## PbSn3S4 (Cmmm, #65)
DFT (PBEsol) results
atomic volume: 24 A^3/atom

## 3R-MoSe2 (R3m)
rev-vdW-DF2 results
atomic volume: 21 A^3/atom

## Na2LiBrI2 (Cmcm, #63)
DFT (PBEsol) results
atomic volume: 28 A^3/atom

## Zr5Hg (P4/mmm)
MS-PBEl results
atomic volume: 23 A^3/atom

## In2Al3As2Sb3 (R3m, #160)
SG4 results
atomic volume: 29 A^3/atom

## SiS2 (P2_1/c, #14)
r2SCAN+D3(BJ) results
atomic volume: 23 A^3/atom
lab value: SiS2 (I-42d): volume = 21.34 Å³/atom (diffraction)

## MgSbAs (I2_12_12_1, #24)
optB86b-vdW results
atomic volume: 27 A^3/atom

## TiRh5 (Cmmm, #65), uniaxial strain ∥ [001]: -1%
DFT (PBEsol) results
atomic volume: 14 A^3/atom

## YNiHgGe2 (I-4m2, #119), +1.5% (001) biaxial strain
DFT (PBEsol) results
atomic volume: 18 A^3/atom

## CaSc2O4 (Cmcm)
DFT (r2SCAN) results
atomic volume: 12 A^3/atom
lab value: CaSc2O4 (Pnma): volume = 12.20 Å³/atom (diffraction)

## SrMgAu2Al2 (P-3m1, #164)
DFT (r2SCAN) results
atomic volume: 22 A^3/atom

## NbSi2C3 (P6_3mc, #186)
DFT (PBEsol) results
atomic volume: 12 A^3/atom